Au<sub>8</sub>Ba<sub>3</sub>Sn<sub>3</sub> (space group C2/m, No. 12)
functional: r²SCAN+SOC
remark: doubtful: it includes the strain energy of another functional's geometry
formation energy per atom: -0.59 eV per atom

ScCoFeGe<sub>2</sub>(100) (space group I-4m2), 5.8 Å film
functional: PBEsol+DMFT
highest long-lived on-site d-electron moment in the paramagnetic (PM) phase: 1.764 Bohr magnetons
maximum equal-time d-shell moment: 2.252 Bohr magnetons

Pd<sub>4</sub>Pt<sub>2</sub>Sc<sub>7</sub>TaZn<sub>2</sub> (space group R3m, No. 160), far pair
functional: r²SCAN
remark: doubtful: the cells may differ in a second way, such as a distortion that only some of them made, so their differences needn't come from the stated change
defect pairing energy (negative when pairing is favourable): -0.450 eV

CsF<sub>5</sub>Pb<sub>2</sub> (100) (space group I4/mmm, No. 139), 4.7 Å film
functional: HSE
remark: doubtful: the cells may differ in a second way, such as a distortion that only some of them made, so their differences needn't come from the stated change
ionization energy: 6.62 eV

Ca<sub>6</sub>OSSi<sub>2</sub> (space group C2/m, No. 12)
functional: HSE
remark: doubtful: it includes the strain energy of another functional's geometry
formation energy per atom: -1.24 eV per atom

SnSiGe2 (space group Pmc21), (010) surface, 7.1 Å film, hydrogen-capped
functional: GGA-PBEsol
γ (relative to bulk and molecular H<sub>2</sub>): 0.373 J/m^2

B<sub>2</sub>CRh<sub>2</sub>Y (100) (space group I4/mmm, No. 139), 5.6 Å film
functional: r²SCAN
surface formation energy: 2.10 J/m^2

AlCu<sub>2</sub>Se<sub>2</sub>Te (110) (space group Cmc2<sub>1</sub>, No. 36), 11.9 Å film
functional: HISS
calculated band gap: 0.00 eV

EuGeLi<sub>2</sub>S<sub>4</sub> (100) (space group I-42m, No. 121), 16.2 Å film
functional: HSE
remark: doubtful: it includes the strain energy of another functional's geometry
surface formation energy: 0.41 J/m^2

Mo<sub>2</sub>P<sub>7</sub>Ta<sub>3</sub>W<sub>2</sub> (space group P3m1, No. 156)
functional: r²SCAN+SOC
average DOS within approximately ±0.4 eV of the Fermi level: 0.338 states/eV per atom

CsKSSe (space group P3m1)
functional: SCAN
remark: doubtful
reciprocal of the direction-averaged inverse hole effective mass: 2.961 m_0

RuO2 (space group P42/mnm), N substituting for O, 1 in 16
functional: TPSS
remark: doubtful: it includes the strain energy of another functional's geometry
ΔE<sub>sub</sub>: 2.57 eV

Cu3BiS4 (space group Pmn21)
functional: PET-OMAD-S (machine-learned potential)
atomic volume: 19.6 A^3/atom

Pt<sub>4</sub>Si<sub>4</sub>Zr<sub>3</sub> (space group C2/m, No. 12), Al<sub>Si</sub> (next to 6 Pt and 3 Zr), 1 in 12
functional: HSE
average DOS within approximately ±0.4 eV of the Fermi level: 0.243 states/eV per atom

F<sub>2</sub>OPt, free-standing 2D crystal
functional: GGA-PBEsol
ionization energy: 8.83 eV

MnFe8 (space group I4/mmm)
functional: GGA-PBEsol
incompressibility: 230 GPa

squaric acid (C<sub>2</sub>HO<sub>2</sub>), Br<sub>O</sub> (site 4 of 4), 1 in 16
functional: mTASK
net spin magnetization integrated over the cell: 0.997 Bohr magnetons
maximum spin magnetic moment on a single atom: 0.340 Bohr magnetons

BeCN<sub>2</sub> (space group I-4m2, No. 119)
functional: r²SCAN
unit cell dimension a: 2.970 angstrom
lattice constant c: 8.571 angstrom

InAlS3 (space group C2/m)
functional: MACE-MPA-0+D3(BJ) (machine-learned potential)
formation energy per atom: -0.82 eV per atom

B<sub>2</sub>KO<sub>6</sub>Ta (space group Pmn2<sub>1</sub>, No. 31), V<sub>K</sub><sup>0</sup>, 40-atom cell, from the pure elements
functional: r²SCAN
formation enthalpy: 5.51 eV

Hg2ZnSeTe2 (space group Cm), (010) surface, 4.4 Å film
functional: MS1
E<sub>vac</sub> − E<sub>CBM</sub>: 3.66 eV

HfPtSe3Te (space group Cm), sheet, 2 layers
functional: HISS
calculated band gap: 0.42 eV

Mn<sub>2</sub>W (space group Fd-3m, No. 227), V<sub>W</sub><sup>0</sup>, 24-atom cell
functional: HSEsol
average DOS within approximately ±0.4 eV of the Fermi level: 0.786 states/eV per atom

AuGa<sub>2</sub>Pt (space group Pmc2<sub>1</sub>, No. 26)
functional: GGA-PBEsol
average DOS within approximately ±0.2 eV of the Fermi level: 0.278 states/eV per atom
polycrystalline shear modulus in the Voigt-Reuss-Hill approximation: 41.08 GPa
E<sub>VRH</sub>: 111.7 GPa
isotropic Poisson ratio (VRH): 0.360
polycrystalline longitudinal sound velocity: 3.742 km/s
isotropic aggregate V<sub>S</sub>: 1.751 km/s

Co<sub>2</sub>NiRh (100) (space group I4/mmm, No. 139), 3.6 Å film
functional: GGA-PBEsol
spin polarisation in the vicinity of the Fermi level: -69.42 %
maximum spin magnetic moment on a single atom: 1.993 Bohr magnetons

AsIn<sub>2</sub>P (space group P-6m2, No. 187)
functional: PET-MAD-S 1.6 (machine-learned potential)
remark: without LO-TO splitting
highest Γ-point phonon frequency: 203 cm-1

Ca<sub>3</sub>O<sub>8</sub>V<sub>2</sub> (space group C2/m, No. 12), Ir<sub>Ca</sub> (site 1 of 2), 1 in 12
functional: B3LYP
remark: doubtful: the cell's symmetry or starting geometry may have kept it from a lower structure
calculated largest energy gap near the Fermi level: 2.797 eV
calculated electronic gap between occupied and empty levels: 2.797 eV
measured: undoped Ca3O8V2 (R3c): band gap = 3.55 eV (powder, UV-vis diffuse reflectance)

La4PdSeSO (space group P-1)
functional: r²SCAN
remark: doubtful: it includes the strain energy of another functional's geometry
energy of mixing ΔE<sub>mix</sub> (reference states: La<sub>4</sub>PdSeS<sub>2</sub> and La<sub>4</sub>PdSeO<sub>2</sub>, both in space group P2/m): 48.28 meV atom⁻¹

AlIn<sub>2</sub>N<sub>2</sub>P (space group Pm, No. 6), As<sub>P</sub> (next to 4 In), 1 in 4
functional: r²SCAN
ΔE<sub>sub</sub>: 0.50 eV

CaGeNi (100) (space group P4/nmm, No. 129), 12.4 Å film
functional: HSE
vacuum work function: 3.28 eV

AlInP<sub>2</sub> (space group I-42d, No. 122), Cd<sub>In</sub>, 1 in 8
functional: HSE
calculated largest energy gap near the Fermi level: 2.297 eV
calculated electronic gap between occupied and empty levels: 0.000 eV
measured: Al0.5In0.5P (alloy, F-43m): smallest direct gap = 2.69 eV (film, 5 K)

As<sub>2</sub>Sn<sub>2</sub>Te<sub>5</sub> (space group P-3m1, No. 164), S<sub>Te</sub> (next to 3 As), 1 in 20
functional: HSE
calculated largest energy gap near the Fermi level: 0.442 eV
calculated electronic gap between occupied and empty levels: 0.442 eV